{"formula": "Sc4Hf4CoIr3Cu4", "sg": "P-43m", "xc": "PET-OMat-S (machine-learned potential)", "bulk modulus [GPa]": 140}
{"formula": "paramontroseite vanadium dioxide (100)", "case": "9.3 Å film", "xc": "HSE06", "largest spin moment on one atom [μB]": 0.943}
{"formula": "rhombohedral Bi", "sg": "R-3m", "case": "Ge substituting for Bi, 1 in 32", "xc": "HISS", "remark": "doubtful", "density of states within about 0.4 eV of the Fermi level [states/eV per atom]": 0.162}
{"formula": "Mo1 Nb1 S1 Se3", "sg": "Pmm2", "case": "neutral Se antisite on the S site (Se_S), 24-atom cell", "xc": "GFN1-xTB (tight binding)", "density of states within about 0.4 eV of the Fermi level [states/eV per atom]": 0.603}
{"formula": "HfTi3Ni3Si5", "sg": "Pm", "xc": "r2SCAN", "lattice constant a [Å]": 6.635, "lattice constant b [Å]": 3.497, "lattice constant c [Å]": 7.442}
{"formula": "Al1 Co1 La1", "sg": "Pbcm", "case": "Pd substituting for Co (Pd_Co), 1 in 8", "xc": "MACE-MPA-0 (machine-learned potential)", "substitution energy [eV]": -1.18}
{"formula": "Li1 O8", "sg": "P-1", "case": "K substituting for Li (K_Li), 1 in 4", "xc": "optB88-vdW", "remark": "doubtful: the average over energy may be far from the value at the Fermi level itself, and can even change the other way", "density of states within about 0.4 eV of the Fermi level [states/eV per atom]": 0.311}
{"formula": "hexagonal C40 titanium disilicide (11-20)", "case": "3.9 Å film", "measured": "bulk TiSi2 (Fddd): band gap 0 eV (a metal, no gap)", "xc": "PBEsol+DMFT", "theoretical band gap [eV]": 0.00}
{"formula": "Au1 Mg1 Pt1 Sc1 (110)", "sg": "F-43m", "case": "6.9 Å film", "xc": "r2SCAN", "mean distance to the nearest neighbour [Å]": 2.744, "distance between the film's outermost nuclei [Å]": 4.840, "shortest distance between two atoms [Å]": 2.655}
{"formula": "Al2 Cu3 Ni3", "sg": "R3m", "case": "Pt substituting for Cu (Pt_Cu) (next to 4 Al, 1 Cu and 3 Ni), 1 in 12", "xc": "r2SCAN", "density of states within about 0.4 eV of the Fermi level [states/eV per atom]": 0.526}
{"formula": "RhAgP2O8", "sg": "C2/m", "xc": "BEEF-vdW", "net moment [μB per atom]": 0.04}
{"formula": "Bi2 Ge2 Se5", "sg": "P-3m1", "case": "nanosheet, 2 layers", "xc": "MS0", "ionization potential [eV]": 5.37}
{"formula": "Al1 Zn3 (110)", "sg": "P4/mmm", "case": "9.8 Å film", "xc": "r2SCAN", "density of states within about 0.2 eV of the Fermi level [states/eV per atom]": 0.408}
{"formula": "Cd1 H1 K2 Sb1 (100)", "sg": "P21/m", "case": "21.2 Å film", "xc": "LDA", "theoretical band gap [eV]": 0.97}
{"formula": "MoSi2-type Ti2Pd", "case": "Si substituting for Ti (Si_Ti), 1 in 18", "xc": "r2SCAN", "lattice constant a [Å]": 3.070, "lattice constant c [Å]": 10.02, "mean distance from the doped site to its 14 nearest neighbours [Å]": 2.903, "change in volume per atom [%]": -1.223}
{"formula": "Y2CS", "sg": "P63/mmc", "case": "(11-20) surface, 9.2 Å film", "xc": "EV93", "theoretical smallest direct gap [eV]": 0.370}
{"formula": "As2 Co1 La1 Ni1", "sg": "Cmme", "case": "Ga substituting for As (Ga_As) (4-fold site), 1 in 12", "xc": "HSE12s", "density of states within about 0.4 eV of the Fermi level [states/eV per atom]": 0.379}
{"formula": "Mo3 S5 Se1", "sg": "P3m1", "case": "Bi substituting for Mo (Bi_Mo) (site 2 of 3), 1 in 12", "xc": "LDA", "remark": "doubtful: it includes the strain energy of another functional's geometry", "substitution energy [eV]": 6.89}
{"formula": "Ti2TaNbC4", "sg": "P4mm", "case": "(110) surface, 4.4 Å film", "xc": "r2SCAN", "work function [eV]": 3.43}
{"formula": "In2GaB7N10", "sg": "P1", "xc": "PBE0", "theoretical band gap [eV]": 4.44}
{"formula": "Ti2ZrMoSe8", "case": "Sb substituting for Se (next to 1 Mo and 2 Ti) in a sheet, 1 in 16", "xc": "optPBE-vdW", "remark": "doubtful", "work function [eV]": 5.48}
{"formula": "S8 Ta1 V2 W1", "sg": "P3m1", "case": "neutral vacant S site (Va_S) (site 4 of 8), 36-atom cell, from the pure elements", "xc": "r2SCAN+D3(BJ)", "remark": "doubtful: it includes the strain energy of another functional's geometry", "defect formation energy [eV]": 3.72}
{"formula": "Al1 As1 C2 Nb4", "sg": "P-6m2", "case": "neutral vacant Nb site (Va_Nb) (site 1 of 2), 32-atom cell, from the pure elements", "xc": "LDA", "remark": "doubtful: it includes the strain energy of another functional's geometry", "defect formation energy [eV]": 3.68}
{"formula": "Au1 In3 Ti4 (110)", "sg": "P4/mmm", "case": "6.2 Å film", "xc": "HSE06", "theoretical band gap [eV]": 0.00}